DFT results

DFT (PBE) gives tetragonal ordered LiTa<sub>0.5</sub>Nb<sub>0.5</sub>O<sub>3</sub> [P4/m, No. 83] a V/N of 11.6 Å^3/atom.
DFT (PBEsol) gives orthorhombic NbSe<sub>2</sub>F [Amm2, No. 38] a V/N of 26.4 Å^3/atom.
GFN1-xTB (tight binding) predicts that Ge5Si3 [P3m1] (+0.8% uniaxial strain along [1-100]) has a V/N of 23.5 Å^3/atom.
PET-OMat-S (machine-learned potential) gives monoclinic CoPdSi<sub>2</sub> [P2<sub>1</sub>, No. 4] ((001)-plane biaxial strain: +1.6%) a V/N of 12.7 Å^3/atom.
DFT (PBEsol) predicts that trigonal GaAlNAs [P3m1, No. 156] ((0001)-plane biaxial strain: -1%) has a V/N of 15.8 Å^3/atom.
DFT (PBEsol) predicts that alpha-cristobalite-like CO2 [P41212] has a V/N of 7.5 Å^3/atom. Experimentally, CO2 (Pa-3) has a volume of 14.82 Å³/atom (150 K, diffraction).
GFN1-xTB (tight binding) gives orthorhombic AlB<sub>3</sub>N<sub>4</sub> [Imm2, No. 44] (remark: doubtful: it relaxed to a cell whose proportions differ from the given one's by over 8%) a V/N of 11.6 Å^3/atom.
DFT-LDA gives rhombohedral Cu<sub>3</sub>Zn [R-3m, No. 166] a V/N of 11.4 Å^3/atom.
DFT-LDA gives rhombohedral Al<sub>2</sub>Ga<sub>3</sub>N<sub>3</sub>As<sub>2</sub> [R3m, No. 160] a V/N of 14.9 Å^3/atom.
r2SCAN meta-GGA gives zinc-blende aluminium antimonide a V/N of 29.6 Å^3/atom. Measurements on AlSb (F-43m) find a volume of 28.86 Å³/atom (diffraction).
r2SCAN meta-GGA predicts that TiW7 [P2/m] has a V/N of 15.9 Å^3/atom.
GFN1-xTB (tight binding) gives orthorhombic Ru<sub>11</sub>Mo [Pmm2, No. 25] a V/N of 14.5 Å^3/atom.
PET-OMAD-S (machine-learned potential) predicts that δ-zinc(II) chloride (-0.8% uniaxial deformation along [010]) has a V/N of 25.5 Å^3/atom. In experiments on unstrained ZnCl2 (P21/c), the volume is 25.33 Å³/atom (diffraction).
DFT (PBEsol) predicts that orthorhombic ordered Hf<sub>0.25</sub>Zr<sub>0.375</sub>Ti<sub>0.375</sub>Si [Pmm2, No. 25] (pressurized to 6 GPa) has a V/N of 15.6 Å^3/atom.
DFT (PBE) gives orthorhombic GeSSe [I2<sub>1</sub>2<sub>1</sub>2<sub>1</sub>, No. 24] a V/N of 27.5 Å^3/atom.
PBE+D3(BJ) gives monoclinic Hf<sub>2</sub>ZrS<sub>6</sub> [C2/m, No. 12] ((001)-plane biaxial strain: -1%) a V/N of 21.3 Å^3/atom.
rigid-ion Morse (force field) gives tetragonal Sr<sub>2</sub>SnTiO<sub>6</sub> [P4/mmm, No. 123] (pressurized to 3 GPa) a V/N of 12.5 Å^3/atom.
WC gives orthorhombic ordered Sn<sub>0.5</sub>Ge<sub>0.5</sub>O<sub>2</sub> [Pmn2<sub>1</sub>, No. 31] ((010)-plane biaxial strain: -3%) a V/N of 10.8 Å^3/atom.
DFT (PBEsol) gives simple cubic elemental silicon (pressurized to 10 GPa) a V/N of 14.7 Å^3/atom. Measurements on Si (Fd-3m) at ambient pressure find a volume of 20.02 Å³/atom (diffraction).
revPBE predicts that wurtzite indium monophosphide (+3% uniaxial deformation along [0001]) has a V/N of 27.9 Å^3/atom. In experiments on unstrained InP (F-43m), the volume is 25.41 Å³/atom (diffraction).
DFT (PBE) gives rhombohedral iron palladium [R-3m, No. 166] a V/N of 13.9 Å^3/atom.
r2SCAN meta-GGA predicts that chalcopyrite LiGaTe2 [I-42d] has a V/N of 30.0 Å^3/atom.
DFT (PBEsol) predicts that GaInO3 [Cm] has a V/N of 12.0 Å^3/atom. Experimentally, GaInO3 (P63/mmc) has a volume of 11.42 Å³/atom (diffraction).
MACE-MPA-0+D3(BJ) (machine-learned potential) gives rhombohedral YIn<sub>2</sub>AlO<sub>6</sub> [R3, No. 146] a V/N of 12.2 Å^3/atom.
MACE-MPA-0+D3(BJ) (machine-learned potential) gives KNbS3 [R3m] a V/N of 23.2 Å^3/atom.
PET-OMat-S (machine-learned potential) gives CdMg2CuO4 [Pm] a V/N of 13.2 Å^3/atom.
PBE+D3 predicts that tetragonal Cu<sub>2</sub>PbSnTe<sub>4</sub> [I-4, No. 82] ((100)-plane biaxial strain: +0.8%) has a V/N of 33.2 Å^3/atom.
DFT (PBEsol) gives Fe2SbO5 [I41/amd] a V/N of 13.4 Å^3/atom.
PET-MAD-S 1.6 (machine-learned potential) gives NiZnInBi [P3m1] a V/N of 20.3 Å^3/atom.
DFT (PBEsol) gives trigonal TiSi<sub>2</sub>NbC<sub>4</sub> [P3m1, No. 156] ((0001)-plane biaxial strain: -2.4%) a V/N of 11.4 Å^3/atom.
SevenNet-0 (machine-learned potential) predicts that Ba2SnTiO6 [P4mm] has a V/N of 14.1 Å^3/atom.
MACE-MPA-0 (machine-learned potential) predicts that tetragonal Ba<sub>2</sub>BiTaO<sub>6</sub> [I4/m, No. 87] has a V/N of 16.3 Å^3/atom.